Calculated properties

Task: estimate the optB88-vdW result for Sr2Ge3Al5 (space group P-4m2, no. 115) (remark: doubtful: it includes the strain energy of another functional's geometry).
Answer: formation enthalpy -0.29 eV/atom

Q: What does hybrid DFT (HSE06) give for ZrIrNiSi2 (space group I-4m2)?
A: The elastic modulus C33 is 376.0 GPa, the elastic modulus C44 is 93.49 GPa, the polycrystalline Poisson's ratio ν (Hill average) is 0.287, the longitudinal sound velocity vl (polycrystalline) is 6.175 km/s, the transverse wave speed cT in a polycrystalline solid is 3.376 km/s and the Debye characteristic temperature from elastic data is 461.1 K.

Q: What does hybrid DFT (HSE06) give for La6Sn3O2 (space group I4/mmm, no. 139)?
A: The DOS near EF (about ±0.4 eV) is 0.413 states/eV per atom.

Q: What does PET-OMAD-S (machine-learned potential) give for SnSi5 (space group I-4m2) (+2.4% uniaxial strain along [110])?
A: The elastic strain energy is 3.108 meV per atom and the longitudinal stress in uniaxial tension (+) or compression (−) is 1.927 GPa.

Q: What does hybrid DFT (HSE06) give for SnSiSe4 (space group I-4)?
A: The computed band gap is 2.58 eV.

Q: What does DFT (PBEsol) give for SnC (space group P4_2/mnm, no. 136)?
A: The average volume per atom is 16.7 Å³ per atom.

Q: What does DFT (PBEsol) give for CaS3 (space group Aea2, no. 41) (-2.25% biaxial strain parallel to (001), zero out-of-plane strain)?
A: The elastic strain energy is 7.171 meV per atom and the average of the two in-plane principal stresses (tension taken as positive) is -2.532 GPa.

Task: estimate the DFT (r2SCAN) result for KMgCuSe2 (space group P2/c, no. 13) (pressurized to 2 GPa).
Answer: average volume per atom 24.1 Å³ per atom

Task: estimate the TM result for full-Heusler MnRh2Sb (space group Fm-3m, no. 225).
Answer: magnetic moment 1.23 μ_B/atom

Q: What does PET-MAD-S 1.6 (machine-learned potential) give for ordered Si0.5Ge0.125Sn0.375 (space group Cmm2, no. 35) (+4.5% biaxial strain parallel to (001), zero out-of-plane strain)?
A: The frequency of the lowest Γ-point optical mode (negative values denote imaginary frequencies) is 70.89 cm⁻¹.

Task: estimate the DFT (r2SCAN) result for Mg4Se3O (space group P-43m) (remark: without LO-TO splitting).
Answer: highest optical phonon frequency at Γ 407 cm⁻¹

Q: What does PET-OMat-S (machine-learned potential) give for AlB2-type HfB2?
A: The average volume per atom is 10.0 Å³ per atom.
Measurements on it find a volume of 9.90 Å³/atom (diffraction).